Simulation summary

| formula | space group | case | functional | remark | result | experiment |
|---|---|---|---|---|---|---|
| antifluorite dimagnesium plumbide | - | on the lattice of Mg2Sn | PBE | - | computed band gap 0.0 eV | - |
| CoPd2F6 | No. 136 | - | r2SCAN | - | net moment 0.1 μB per atom | - |
| PtZrS2Se2 | - | atomically thin sheet | GFN1-xTB (tight binding) | doubtful | mean electron mass 0.73 electron masses | - |
| fcc cobalt metal | - | - | MACE-MPA-0 (machine-learned potential) | - | bulk modulus 206 GPa | bulk modulus 182 GPa (300 K) |